Computed values

HSE predicts that an ultrathin sheet of ordered W0.5Mo0.5Se1.5S0.5 has a calculated band gap of 2.02 eV.
HSE predicts that zincblende cadmium monosulfide(110) surface (16.7 Å thick film) has a calculated band gap of 2.36 eV. In experiments on bulk CdS (cubic, F-43m), the band gap is 2.5 eV (direct).
GGA-PBE gives trigonal ordered Mg0.5Zn0.5O (space group P3m1) a calculated band gap of 1.79 eV. As measured, Mg0.5Zn0.5O (alloy) has a band gap of 4.5 eV (film, metastable solid solution).
WC gives KLaHfTiO6 (space group F-43m) a calculated band gap of 2.33 eV.
HSE gives the (110) surface plane of cubic LiH (lithium hydride) (space group Fm-3m) (9.9 Å thick film) a calculated band gap of 3.95 eV.
DFT-LDA predicts that monoclinic ordered Cu2MnSi0.5Ge0.5S4 (space group Pm) has a calculated band gap of 0.35 eV.
DFT-LDA gives alpha-elemental chromium(001) surface (8.5 Å thick film) (remark: doubtful) a calculated band gap of 0.00 eV. In the lab, bulk Cr (bcc, Im-3m) shows a band gap of 0 eV (a metal, no gap).
r²SCAN gives the (100) surface of MgHfTiO5 (space group C2/m) (10.0 Å film) a calculated band gap of 2.97 eV.
GGA-PBEsol predicts that hexagonal InS (indium(II) sulfide) (space group P6_3/mmc) has a calculated band gap of 0.72 eV. Experimentally, InS (orthorhombic, Pnnm) has a band gap of 1.9 eV.
PBE0@PBE gives tetragonal ordered Sn0.5Ge0.5O2(100) surface (space group P-42_1m) (4.6 Å thick film) a calculated band gap of 5.00 eV.
PBEsol+D3(BJ) gives hexagonal ordered GaSe0.5S0.5 (space group P-6m2) a calculated band gap of 1.08 eV.
AM05 predicts that monoclinic GaAlO3 (space group Cm) has a calculated band gap of 2.96 eV. When GaAlO3 (alloy, R-3c) is measured, the band gap is 6.45 eV (film, XPS energy-loss onset).
HSE06@PBE predicts that zincblende gallium mononitride(110) surface (9.5 Å thick film) has a calculated band gap of 2.81 eV. Experimentally, bulk GaN (sphalerite, F-43m) has a band gap of 3.27 eV.
HSE06@PBE predicts that an ultrathin sheet of monoclinic BiSbSeTe2 (space group C2/m) (2-layer stack) has a calculated band gap of 0.70 eV.
GGA-PBEsol predicts that trigonal ordered Hg0.5Zn0.5Se0.5Te0.5(11-20) surface (space group P3m1) (6.5 Å thick film) has a calculated band gap of 1.40 eV.
GLLB-SC gives an ultrathin sheet of trigonal ZrSSe (space group P3m1) (1-layer) a calculated band gap of 1.61 eV. In the lab, ZrSSe (P-3m1) shows a band gap of 1.46 eV (single crystal, n-type, approximate).
PBE0@PBE gives an ultrathin sheet of Al5GaSe6 a calculated band gap of 3.43 eV.
DFT-LDA predicts that thortveitite (scandium pyrosilicate) has a calculated band gap of 4.20 eV.
HSE predicts that rhombohedral chromic chloride has a calculated band gap of 3.61 eV. When it is measured, the optical gap is 1.76 eV (single crystal, low-temperature absorbance).
HSE06@PBE predicts that monoclinic YAl3O6 (space group Cm) has a calculated band gap of 5.64 eV.
HSE06@PBE gives orthorhombic ordered Ge0.5Si0.5O2(010) surface (space group Cmmm) (9.2 Å thick film) a calculated band gap of 4.05 eV.
HSE06@PBE gives trigonal YAgSe2(11-20) surface (space group P3m1) (6.2 Å thick film) a calculated band gap of 2.20 eV.
revPBE gives γ-trisilicon tetranitride (space group Fd-3m) a calculated band gap of 3.47 eV. Measurements on it find a band gap of 5.05 eV (γ, spinel, direct).
r²SCAN predicts that orthorhombic ordered Cs1.5K0.5Ag2TiTe4 (space group Amm2) has a calculated band gap of 1.14 eV.
revPBE predicts that the (11-20) surface of sudburyite (PdSb) (space group P63/mmc) (4.1 Å film) has a calculated band gap of 0.00 eV. As measured, bulk PdSb (B8_1, P63/mmc) has a band gap of 0 eV (a metal, no gap).
HSE06@PBE gives orthorhombic Y3AlO6 (space group Cmc2_1) a calculated band gap of 6.15 eV.
DFT-LDA predicts that rhombohedral germanium(II) telluride(11-20) surface (12.5 Å thick film) has a calculated band gap of 0.63 eV. In experiments on bulk GeTe (R3m), the optical gap is 0.8 eV (crystalline, approximate absorption edge, probably Burstein-shifted above the true gap).
HSE06@PBE gives monoclinic GeBiSbTe4 (space group P2_1/m) a calculated band gap of 0.67 eV. In experiments on GeBiSbTe4 (trigonal, R-3m), the band gap is 0.2 eV.
HSE06@PBE gives monoclinic CdSnO3 (cadmium metastannate) (space group C2/m) a calculated band gap of 1.88 eV. Measurements on CdSnO3 (Pnma) find a band gap of 3.0 eV (powder).
WC predicts that a (10-10)-oriented film of ZnO (zinc monoxide) (t ≈ 11 Å, outermost Zn atoms replaced with Mg) has a calculated band gap of 1.39 eV.
GGA-PBEsol gives hexagonal NiPt(11-20) surface (space group P-6m2) (9.4 Å thick film) a calculated band gap of 0.00 eV. Experiment gives bulk Pt0.5Ni0.5 (alloy, disordered fcc, Fm-3m) a band gap of 0 eV (a metal, no gap).
HSE gives ZrMoTeO8 (space group P3m1) a calculated band gap of 4.83 eV.